First-principles data

formula & symmetry & method & cell volume per atom [Å3/atom] & measured \\
\hline
Be & P63/mmc & PET-MAD-S 1.6 (machine-learned potential) & 8.0 & volume = 8.11 Å³/atom (diffraction) \\
K3NaSe2 & P-4m2 & SevenNet-l3i5+D3(BJ) (machine-learned potential) & 33.9 & - \\
Hf3ZrS8 & P1 & GGA-PBEsol & 19.2 & - \\
orthorhombic LaGaO3 & - & PET-MAD-S 1.6 (machine-learned potential) & 11.8 & volume = 11.78 Å³/atom (diffraction) \\